[PBEsol] NaLa2TlSe4 (space group P2/m) (remark: doubtful): electron effective mass = 0.69 m_e
[PBEsol] Mn3Fe3PtCo (space group P4mm), biaxial ε_∥ = -0.75%, (001) plane (remark: doubtful): net spin moment = 0.67 μB per atom
[MACE-MPA-0 (machine-learned potential)] B19 TiAu martensite, external pressure of 5 GPa: cell volume per atom = 16.4 Å3/atom; vs expt.: TiAu (Pm-3m) at ambient pressure: volume = 17.23 Å³/atom (diffraction)
[PBEsol] Mn5S6 (space group P-31c) (remark: not the ground state): N(E) within ~0.4 eV of E_F = 0.729 states/eV per atom, spin polarisation near the Fermi level = -26.87 %, maximum local spin moment = 2.355 Bohr magnetons
[HSE06] CuIn4MnSe8 (space group R3m): heat of formation = -0.61 eV per atom
[PBEsol] Zn3P2O8 (space group P-1): calculated minimum direct band gap = 3.485 eV
[optPBE-vdW] InGaAl6P8 (space group Cm): hole effective mass m_h* harmonically averaged over directions = 0.382 m_e
[HSE06] LuIrAl (space group P-62m), biaxial ε_∥ = -3.6%, (0001) plane: lowest zone-centre optic mode frequency (negative when imaginary) = 54.70 cm-1